Calculated properties

Calculations on B3PAs2 in Imm2 (+1.6% biaxial strain in the (100) plane) with PET-MAD-S 1.6 (machine-learned potential) yield a cell volume per atom of 13.3 Å3/atom.
With PET-OMat-S+D3(BJ) (machine-learned potential), we obtain for trigonal Se in P3221, No. 154 (+1% isotropic strain within the (0001) plane) a cell volume per atom of 25.7 Å3/atom. In experiments on unstrained Se (P3121), the volume is 26.10 Å³/atom (diffraction).
Calculations on CrF3 in R-3c, No. 167 with r2SCAN meta-GGA yield a cell volume per atom of 11.5 Å3/atom.
With SevenNet-l3i5 (machine-learned potential), we obtain for calcite-type FeCO3 (remark: not the ground state) a cell volume per atom of 10.2 Å3/atom. Experiment gives it a volume of 9.76 Å³/atom (diffraction).